Compound, Space group, Theory, Result, experimental value
Na2SrGeS4, R3c, GGA-PBE, unit-cell parameter a 23.902 Å; lattice constant c 7.011 Å, "a = 23.543, c = 6.946 Å (296 K, diffraction)"
Cs2AgF4, Cmce, revPBE+D3, Ag spin magnetic moment m_s 0.51 Bohr magnetons, -
La3Si2, P4/mbm, "MACE-MPA-0 (a learned potential that was trained on PBE), at its own relaxed structure and not DFT's", volume 27.8 Å³/atom, -
xenotime thulium phosphate, -, "PBEsol, harmonic, on the crystal relaxed again in that", maximum phonon frequency at Γ with the non-analytical term correction 1169 cm^-1, -
rock salt rubidium bromide, -, vdW-DF2, volume 43.0 Å³/atom, volume 40.65 Å³/atom (diffraction)
zinc blende cadmium telluride, -, GGA-PBEsol, transverse optical phonon frequency at the Γ point 141 cm^-1, "zone-centre TO phonon 140 cm⁻¹ (zincblende, 300 K, FIR reflectivity and Raman)"
grossite (calcium dialuminate), -, BEEF-vdW, formation energy from the elements -3.10 eV per atom, formation enthalpy -950.7 kcal/mol (298 K)
Pr3Ga3Ge2O10S3, P-62c, r²SCAN, formation energy from the elements -2.35 eV per atom, -
filled skutterudite EuRu4Sb12, -, LDA, formation energy from the elements -0.34 eV per atom, -
Cr3B4, Immm, revTPSS, Cr spin magnetic moment m_s 0.00 Bohr magnetons, -
CuN3, I41/a, B3LYP, formation energy from the elements 0.61 eV per atom, "formation enthalpy 66.7 kcal/mol, or 0.723 eV/atom (298 K, azide)"
cubic Laves phase ZrMo2, -, HSE, volume 17.9 Å³/atom, volume 18.36 Å³/atom (diffraction)